Calculated properties

At the DFT (PBE) level, TiNbVSn in Pmmm shows a formation energy of -0.1 eV per atom.

At the r2SCAN meta-GGA level, tetragonal EuSF in P4/nmm shows a net magnetic moment of 2.0 μB per atom.

According to HSE06 hybrid DFT, rhombohedral InWO₃F₃ in R3 has a calculated least direct gap of 5.81 eV.

At the r2SCAN meta-GGA level, tetragonal SrCu₂Si₂ in I4/mmm shows a formation energy of -0.4 eV per atom.

At the r2SCAN meta-GGA level, monoclinic FrRbHfF₆ in Cm shows a density of 4.89 g/cm³ and an energy above competing phases of 44 meV/atom.

According to r2SCAN meta-GGA, tetragonal ScCoAl₅ in I4/mmm has a net magnetic moment of 0.0 μB per atom.

According to r2SCAN+U, Li2Co2(SO4)3 in P1 has a volume of 13 Å³ per atom.

According to r2SCAN meta-GGA, orthorhombic LiBiO₂ in Iba2 has a formation energy of -1.6 eV per atom.

At the DFT (PBEsol) level, orthorhombic Cs₂SrF₄ in Cmce shows a formation energy of -3.2 eV per atom.

At the DD-r2SCANH with spin-orbit coupling level, triclinic Sr₂B₂O₅ in P1̄ shows an excess of the least direct gap over the band gap by DD-r2SCANH of 0.18 eV.

According to r2SCAN meta-GGA, monoclinic LiMnO₂ in C2 has a calculated least direct gap of 1.35 eV.

At the r2SCANh level, monoclinic Ra₂AcNbO₆ in C2/m shows a formation energy of -3.2 eV per atom.

According to r2SCAN meta-GGA, NiPtO2 in P63/mmc has a density of 11.15 g/cm³, a cohesive energy of 4.93 eV/atom and a states at Fermi level of 0.427 per eV per atom.

According to r2SCAN meta-GGA, monoclinic KMn₃O₆ in P2₁/m has a calculated band gap of 0.6 eV.

According to r2SCAN+U, orthorhombic CrNbO₄ in Imma has a formation energy of -2.7 eV per atom.

At the HSE06 hybrid DFT level, Cs2RaCaI6 in P21/c shows a calculated least direct gap of 4.99 eV.

At the r2SCAN+U level, tetragonal Ba₃VO₅ in P4/mmm shows a volume of 17 Å³ per atom.

At the r2SCAN+U level, tetragonal Ra₁₁VO₁₃ in P4/mmm shows a volume of 22 Å³ per atom.

According to r2SCAN meta-GGA, BaCrPF in P4/nmm has a formation energy of -2.1 eV per atom.

According to PBE0, TlPbF3 in R3c has a calculated band gap of 5.4 eV.

According to r2SCAN+rVV10, orthorhombic BiBeCl₅ in Pbcm has a calculated band gap of 3.7 eV.

According to HSE06 hybrid DFT, trigonal BeAl₂O₄ in P3̄m1 has a volume of 8 Å³ per atom. In experiments on BeAl2O4 (Pnma), the volume is 8.16 Å³/atom (diffraction).

According to r2SCAN+rVV10, rhombohedral CsTaCl₆ in R3̄ has a density of 3.87 g/cm³, an energy above competing phases of 7 meV/atom and a cohesive energy of 4.04 eV/atom.

At the r2SCAN meta-GGA level, rhombohedral MnCo₆ in R3̄ shows a largest atomic moment of 3.39 μB, a magnetisation of 2.11 T, a size of the spin polarisation at Fermi level of 64 % and a lead of parallel spins over the best other order of 98 meV per magnetic atom.

At the r2SCAN meta-GGA level, triclinic PbAuF₈ in P1̄ shows a density of 6.29 g/cm³, an energy above competing phases of 32 meV/atom and a cohesive energy of 2.84 eV/atom.

At the r2SCAN+U level, triclinic CoMnF₆ in P1̄ shows a largest atomic moment of 2.64 μB, a magnetisation of 0.00 T and a lead of parallel spins over the best other order of -2.7 meV per magnetic atom.

At the r2SCAN meta-GGA level, hexagonal LaCo₃ in P6₃/mmc shows a formation energy of 0.0 eV per atom.

According to r2SCAN meta-GGA, hexagonal BaFeSiH₆ in P6̄m2 has a net magnetic moment of 0.0 μB per atom.

According to r2SCAN+U, Cs2CdMnCl6 in P4/mmm has a net magnetic moment of 0.0 μB per atom.

At the DFT (PBEsol) level, trigonal U₃ZrN₄S₂ in P3̄m1 shows an energy to lift an f electron into the empty bands, in the Hubbard-I limit of 4.1 eV.

At the r2SCAN+rVV10 level, triclinic Rb₂AuInI₆ in P1 shows a formation energy of -0.9 eV per atom.

According to r2SCAN meta-GGA, monoclinic Ca₂LaOsO₆ in Pc has a largest atomic moment of 1.38 μB, a magnetisation of 0.00 T and a lead of parallel spins over the best other order of -18.5 meV per magnetic atom.